Compound, Space group, Case, experiment, Functional, Remark, Result
Hg3Zn3S5Se, P3m1, -, -, hybrid DFT (HSE06), -, calculated electronic band gap 0.60 eV
K3NbO8, I-42m, -, -, MACE-MPA-0 (machine-learned potential), -, volume per atom 16.3 Å3/atom
SnGeSi, P3m1, -, -, DFT (PBE), -, DOS near EF (about ±0.2 eV) 0.042 states/eV per atom
TlGaSeTe, P4mm, -, -, DFT (r2SCAN), -, density 7.196 g cm⁻³; nearest-neighbor distance averaged over all atoms 3.069 angstrom; lattice parameter a 3.493 angstrom; lattice constant c 9.092 angstrom; mean distance between the thallium site and the 13 closest atoms 3.565 angstrom
FeNbS4, Pm, -, -, DFT (LDA), -, DOS near EF (about ±0.4 eV) 0.486 states/eV per atom
Zn3STe2, I4/mmm, -, -, DFT (LDA), -, DOS near EF (about ±0.2 eV) 0.265 states/eV per atom
LuAP, R32, -, -, DFT (LDA), -, E_form -3.55 eV per atom
SiZr2GeO8, Pmm2, at 2 GPa, -, SevenNet-l3i5+D3(BJ) (machine-learned potential), -, volume per atom 10.4 Å3/atom
CaPb2Bi2, P-3m1, -, -, DFT (PBEsol), -, volume per atom 34.7 Å3/atom
Li5InP, P4/mmm, -, -, DFT (PBE), -, DOS near EF (about ±0.2 eV) 0.446 states/eV per atom; G_VRH 17.02 GPa; VRH-averaged elastic modulus E 42.38 GPa; elastic stiffness c11 63.16 GPa; elastic stiffness c12 13.07 GPa; elastic stiffness c13 17.71 GPa
Sc5AlIn2N8, P2, -1.5% biaxial strain in the (001) plane, -, SevenNet-0 (machine-learned potential), -, energy relative to the unstrained structure 6.618 meV per atom; mean biaxial stress (tension positive) -6.322 GPa
RuGe, P63/mmc, started as wurtzite, -, MACE-MPA-0 (machine-learned potential), -, volume per atom 18.6 Å3/atom
MgMnO3, I4/mcm, -, -, DFT (PBEsol), -, volume per atom 9.4 Å3/atom
HfZrSnSe6, -, "free-standing 2D crystal, +4.5% biaxial strain in its plane", -, MACE-MPA-0 (machine-learned potential), -, energy relative to the unstrained structure 34.40 meV per atom; avg. in-plane σ2D (tension > 0) 2.543 N/m
wurtzite zinc selenide, P63mc, +0.5% uniaxial strain along [0001], unstrained ZnSe (P63mc): volume = 22.39 Å³/atom (diffraction), PET-OMAD-S (machine-learned potential), -, volume per atom 22.4 Å3/atom
Pd6GeSi2, P-62m, -, -, MACE-MPA-0 (machine-learned potential), -, E_form -0.62 eV per atom
BaSnTe2, R-3m, on the lattice of BaHgTe2, -, DFT (PBEsol), -, calculated electronic band gap 1.05 eV
Li2CuGe, F-43m, -, -, PBE+D3, -, volume per atom 12.7 Å3/atom
MnFePtNi, P4mm, -, -, PET-OMat-S (machine-learned potential), -, volume per atom 13.1 Å3/atom
NiAg2, I4/mmm, -, -, EAM (force field), -, lowest q = 0 optical phonon frequency ν_opt (minus sign if imaginary) 98.17 cm⁻¹
Mg6S5Te, P3m1, -, -, DFT (PBEsol), -, electron effective mass 0.24 mₑ
TiNbGe2Si2, C2, +0.5% uniaxial strain along [100], -, DFT (PBEsol), -, volume per atom 14.9 Å3/atom
dinickel germanide, P63/mmc, -, "a = 3.934, c = 5.056 Å (B8_1)", DFT (PBEsol), -, density 9.203 g cm⁻³; nearest-neighbor distance averaged over all atoms 2.365 angstrom; lattice parameter a 3.975 angstrom; lattice constant c 5.011 angstrom; average Ni-site bond length (first coordination sphere) 2.559 angstrom
CdHg3S3Te, P3m1, -, -, PET-OMAD-S (machine-learned potential), -, E_form -0.26 eV per atom
Y4Te2Se, R-3m, -, -, PET-MAD-S 1.6 (machine-learned potential), -, elastic stiffness c44 42.41 GPa
SrPbTi2O6, I-42m, -, -, DFT (PBE), doubtful, electron effective mass 0.63 mₑ
ordered GaTe0.5Se0.5, R-3m, -2% biaxial strain in the (11-20) plane, -, DFT (PBEsol), -, volume per atom 21.7 Å3/atom
Li2AgF3, P63/mcm, -, -, RPBE+D3, -, calculated electronic band gap 1.83 eV
Co3NiB2, Fmm2, +1.5% uniaxial strain along [010], -, WC, -, magnetic moment 0.44 Bohr magnetons per atom
NiBe, Pm-3m, -, -, PET-OMat-S (machine-learned potential), -, volume per atom 8.8 Å3/atom
IrPt7Si8, Pm, +3% biaxial strain in the (100) plane, -, MACE-MPA-0 (machine-learned potential), -, volume per atom 15.7 Å3/atom
vanadium disulfide, -, free-standing 2D crystal, -, revPBE, -, near-EF spin polarization -5.04 %; average in-plane Young's modulus Y2D 80.17 N/m